ZnAl2Se2S2 (space group Imma, No. 74) was studied in r2SCAN, where its volume equals 20 Å³/atom.
Ti6Sn2N (space group P-3m1) was studied in r2SCAN, where its volume equals 16 Å³/atom.
Within r2SCAN, Y2GeP (space group Cmcm, No. 63) is found to have a volume of 23 Å³/atom.
Within r²SCAN+U+rVV10, CoPO4 (space group Cc, No. 9) is found to have a volume of 15 Å³/atom.
Within HSE06+D3, CsPrZnTe3 (space group Cmcm, No. 63) is found to have a volume of 36 Å³/atom. In the lab, CsPrZnTe3 (Cmcm) shows a volume of 37.15 Å³/atom (153 K, diffraction).
Within r²SCAN+U+rVV10, NH4FePO4·H2O (space group Pc, No. 7) is found to have a volume of 8 Å³/atom.
MgPt7 (space group Fm-3m) was studied in r2SCAN, where its volume equals 15 Å³/atom.
Within r2SCAN, FeAl6 (space group Cmcm) is found to have a volume of 15 Å³/atom.